According to r²SCAN+SOC, P_Se in Bi2Sc3Se (C2/m) (1 in every 6 substituted) has a density of states within about 0.4 eV of the Fermi level of 0.430 states/eV per atom.

According to GGA-PBEsol, the AuPd4Sc (100) surface (Cmmm) (slab thickness = 4.0 Å) has a density of states within about 0.2 eV of the Fermi level of 0.456 states/eV per atom.

In the lab, PbO (P4/nmm) shows a band gap of 1.9 eV (tetragonal, indirect). At the HSE level, alpha-PbO (P4/nmm) shows a computed widest gap near the Fermi level of 1.905 eV and a computed gap between filled and empty levels of 1.905 eV.

According to BEEF-vdW, a (100) surface slab of InNi2Lu2 (approximately 7 Å thick) has a computed band gap of 0.00 eV.

At the DFT-LDA level, v_Co[0] in CoFeMnV (F-43m) (32-site supercell, all Δμ = 0 relative to the elemental phases) (remark: doubtful: it includes the strain energy of another functional's geometry) shows a defect formation energy of 2.75 eV.

Experimentally, undoped LiO (P63/mmc) has an optical gap of 3.0 eV (powder, 295 K, UV/Vis diffuse reflectance). According to r²SCAN+D3(BJ), H_i[0] in LiO (P42/mnm) (cell size N_atoms = 32) has a computed widest gap near the Fermi level of 3.730 eV and a computed gap between filled and empty levels of 0.000 eV.

At the DFT-LDA level, O_F in cubic TiRb2F6 (Fm-3m) (1 in every 24 substituted) shows a net spin moment of the cell of 1 μB and a largest spin moment on one atom of 0.939 μB.

At the vdW-DF3-opt1 level, N_i[0] in Mg2Sr2SiGe (P4mm) (24-site supercell, all Δμ = 0 relative to the elemental phases) (remark: doubtful: it includes the strain energy of another functional's geometry) shows a defect formation energy of -0.75 eV.

At the MACE-MPA-0 (machine-learned potential) level, ReNa2RbO4 (I-4) shows a volume of 17.3 Å³/atom.

According to HSE, the RhLaNP (100) surface (P4/nmm) (slab thickness = 5.8 Å) has a density of states within about 0.2 eV of the Fermi level of 0.225 states/eV per atom.

According to HSE12s, the W5V4 (001) surface (C2/m) (slab thickness = 13.0 Å) has a computed band gap of 0.00 eV.

At the N12-SX level, the InBa2O3Br (100) surface (P4/nmm) (slab thickness = 8.5 Å) shows an ionization energy of 5.50 eV.

At the r²SCAN level, the ZnZr5 (110) surface (P4/mmm) (slab thickness = 4.5 Å) shows a mean distance to the nearest neighbour of 2.894 Å, a distance between the film's outermost nuclei of 2.120 Å and a shortest distance between two atoms of 2.803 Å.

According to mBEEF, a neutral Y-on-Al antisite in YCu3Al2 (P6/mmm) (54-atom cell) has a density of states within about 0.4 eV of the Fermi level of 0.411 states/eV per atom.

At the r²SCAN level, the (11-20) surface of Mn3N (P-6m2) (6.4 Å film) (remark: doubtful) shows a surface energy of 1.43 J/m2.

According to GGA-PBEsol, the (100) surface of ScVSb (Pnma) (10.7 Å film) has a surface energy of 2.02 J/m2.